First-principles data

Task: estimate the HSE06 result for BiLi₂K (Pmmn, #59).
Answer: volume 29.1 Å³/atom

Q: What does r²SCAN give for ordered Sc₀.₄In₀.₄Al₀.₂N (R3̄m, #166) (at 1.5 GPa)?
A: The lattice constant a is 3.175 Å, the lattice constant c is 38.58 Å, the density is 6.160 g/cm³, the mean distance to the nearest neighbour is 2.222 Å, the shortest distance from In to its first shell of neighbours is 2.289 Å and the longest distance from In to its first shell of neighbours is 2.293 Å.

Task: estimate the rVV10 result for I₃F (Cmc2₁, #36).
Answer: hole mass (harmonic mean over directions) 1.366 m_e

Task: estimate the r²SCAN result for vanadium monoselenide (P6̄m2, #187).
Answer: density of states within about 0.2 eV of the Fermi level 0.866 states/eV per atom, mean Fermi velocity 3.020 10⁵ m/s, shear modulus (Hill average) 98.71 GPa, Young's modulus (Hill average) 241.1 GPa, elastic constant C11 243.6 GPa and elastic constant C12 74.91 GPa

Q: What does HSE06 give for ordered Cd₀.₇₅Zn₀.₂₅S₀.₂₅Te₀.₇₅ (R3m, #160) (+3% biaxial strain in the (11-20) plane)?
A: The calculated smallest direct gap is 0.863 eV, the energy relative to the unstrained cell is 13.62 meV/atom and the mean in-plane stress, positive in tension is 2.291 GPa.

Q: What does PET-MAD-S 1.6 (machine-learned potential) give for WY₆O₁₂ (R3̄, #148) (-1.2% uniaxial strain along [0001])?
A: The energy relative to the unstrained cell is 1.376 meV/atom and the uniaxial stress, positive in tension is -2.728 GPa.

Q: What does PBEsol give for Pb₂ZnBr₅Cl (Cm, #8)?
A: The static dielectric constant is 22.2.

Task: estimate the LDA result for mercurous fluoride (I4/mmm, #139) (at 4 GPa) (remark: doubtful: it relaxed to a cell whose proportions differ from the given one's by over 8%).
Answer: volume 15.3 Å³/atom
Measurements on HgF (I4/mmm) at ambient pressure find a volume of 18.25 Å³/atom (diffraction).

Q: What does HSE06 give for ordered TiPtSi₀.₇₅Ge₀.₂₅ (P4̄3m, #215) (remark: doubtful: it includes the strain energy of another functional's geometry)?
A: The energy of mixing from TiPtGe and TiPtSi in the F-43m structure is -0.282 meV/atom.

Q: What does r²SCAN give for SnInSb (P3m1, #156) (+1.5% uniaxial strain along [0001])?
A: The density of states within about 0.2 eV of the Fermi level is 0.367 states/eV per atom and the mean Fermi velocity is 9.069 10⁵ m/s.

Q: What does PBEsol give for MgBaS₂O₈ (R3̄, #148) (+2.4% biaxial strain in the (10-10) plane, other dimensions held)?
A: The energy relative to the unstrained cell is 5.331 meV/atom and the mean in-plane stress, positive in tension is 2.639 GPa.

Q: What does PET-OMat-S+D3(BJ) (machine-learned potential) give for HgNa₂Cs₂As₂ (R3̄m, #166) (remark: without LO-TO splitting)?
A: The highest zone-center phonon frequency is 234 cm-1.

Q: What does LDA give for InCdCuS₃ (Cm, #8) (remark: without LO-TO splitting)?
A: The highest zone-center phonon frequency is 342 cm-1.

Q: What does HSE06 give for TiAg₂Rb₂Se₄ (C222, #21)?
A: The calculated band gap is 2.18 eV.

Q: What does HSE06 give for AlCd₂ (Cmmm, #65) (on the lattice of Zn2Al)?
A: The density of states within about 0.2 eV of the Fermi level is 0.247 states/eV per atom.

Task: estimate the optB88-vdW result for HfZrTiTe6 (R3).
Answer: volume 30.7 Å³/atom

Q: What does PBEsol give for TaMoAs2 (Imm2)?
A: The density of states within about 0.2 eV of the Fermi level is 0.363 states/eV per atom, the mean Fermi velocity is 4.707 10⁵ m/s, the shear modulus (Hill average) is 103.6 GPa, the Young's modulus (Hill average) is 264.3 GPa, the Drude plasma energy (mean over directions) is 3.719 eV and the resistivity times mean free path, ρλ (mean over directions) is 18.11 10⁻¹⁶ Ω m².

Q: What does r²SCAN give for Cu₂MgGeTe₄ (I4̄2m, #121)?
A: The density is 5.358 g/cm³, the mean distance to the nearest neighbour is 2.611 Å, the lattice constant a is 6.167 Å, the lattice constant c is 11.97 Å and the mean distance from Te to its 4 nearest neighbours is 2.648 Å.

Q: What does r²SCAN give for In₃Na₃Se₄S₂ (C2/m, #12) (remark: doubtful)?
A: The hole mass (harmonic mean over directions) is 0.620 m_e.

Task: estimate the r²SCAN result for InCdYO₄ (R3m, #160) (on the lattice of ScCdInO4).
Answer: calculated band gap 1.76 eV

Task: estimate the HSE06 result for pyrite-type GeN2 (Pa-3) (+1.5% biaxial strain in the (001) plane, other dimensions held).
Answer: calculated band gap 3.46 eV

Q: What does BEEF-vdW give for GaInTe₃ (Cmc2₁, #36)?
A: The formation energy is -0.28 eV/atom.

Task: estimate the HSE06 result for ordered Cd₀.₄Hg₀.₄Zn₀.₂S (I4̄m2, #119) (remark: without LO-TO splitting).
Answer: highest zone-center phonon frequency 298 cm-1

Task: estimate the HSE06 result for HfMoNi6 (P-6m2).
Answer: calculated band gap 0.00 eV

Q: What does HSE06 give for FeInB₂O₆ (R3̄, #148) (-2% uniaxial strain along [11-20]) (remark: not the ground state)?
A: The largest spin moment on one atom is 4.235 μB, the energy relative to the unstrained cell is 3.431 meV/atom and the uniaxial stress, positive in tension is -5.628 GPa.

Q: What does r²SCAN give for ordered K₀.₅Na₀.₅CuSe (P3̄m1, #164)?
A: The formation energy is -0.77 eV/atom.

Task: estimate the LDA result for HfGe₂Si₃N₈ (R3̄m, #166).
Answer: mean electron effective mass 0.29 m_e

Task: estimate the MGGAC result for InB₃N₄ (Pm, #6).
Answer: mean electron effective mass 0.32 m_e

Q: What does SG4 give for AgCsSe (P4/nmm, #129) (remark: doubtful)?
A: The hole mass (harmonic mean over directions) is 0.610 m_e.

Task: estimate the r²SCAN result for ordered Mg₀.₅Zn₀.₅Sc (P4mm, #99).
Answer: phonon-limited resistivity at 300 K 43.2 μΩ cm

Q: What does r2SCAN+D3(BJ) give for TiHf₂Se₆ (R3̄, #148) (+3% biaxial strain in the (0001) plane, other dimensions held)?
A: The calculated band gap is 0.44 eV.

Q: What does TASK give for AlGaCaSe₂S₂ (P2₁, #4) (-0.8% biaxial strain in the (010) plane)?
A: The calculated smallest direct gap is 2.537 eV.